When BiSbS3 in Cm is calculated with PBE+D3(BJ), the atomic volume is 24.2 Å³/atom.

We ran r2SCAN+D4 on a sheet of Sb2SeTe2 in R3m (2-layer slab) and found that its calculated E_gap is 0.50 eV. As measured, bulk Sb2SeTe2 (alloy, R-3m) has a band gap of 0.38 eV (4.2 K, infrared transmission).